Computed values

compound; symmetry; functional; bulk modulus B [GPa]; experiment
NaAgC2; P4/mmm; r2SCAN meta-GGA; 42; -
CrN; I41md; r2SCAN meta-GGA; 230; CrN (Pnma): bulk modulus 243 GPa (zero-pressure modulus from compression)
Ta4Mo3; R-3m; r2SCAN meta-GGA; 233; -
LaFeSi2; P21/m; r2SCAN meta-GGA; 94; -